Simulation summary

| compound | system | measured | functional | computed minimum direct band gap [eV] |
|---|---|---|---|---|
| anatase TiO$_2$(110) | t$_{film}$ = 6.7 Å | bulk TiO2 (anatase, I41/amd): smallest direct gap = 3.98 eV (experiment quoted from earlier work) | PBEsol | 2.193 |
| wurtzite BP(11$\bar{2}$0) | t$_{film}$ = 9.5 Å | BP (F-43m): smallest direct gap = 4.25 eV (film, photo- and electroreflectance) | PBE+D3(BJ) | 1.749 |